Formula & Space group & experimental value & Theory & Calculated E$_{gap}$ [eV] \\
\hline
LaLu$_3$O$_6$ & Pmn2$_1$, no. 31 & - & r2SCAN & 2.89 \\
cubic germanium(II) telluride & Fm$\bar{3}$m, no. 225 & GeTe (amorphous): optical gap 0.5 eV (300 K, photon energy where absorption coefficient is 100 cm-1, optical absorption) & rVV10 & 0.55 \\
Rb4TeSeS4 & Cm & - & DD-RSH-CAM & 2.91 \\
cobalt ditelluride & P$\bar{3}$m1, no. 164 & CoTe2 (Pnnm): band gap 0 eV (a metal, no gap) & HSE06 & 0.00 \\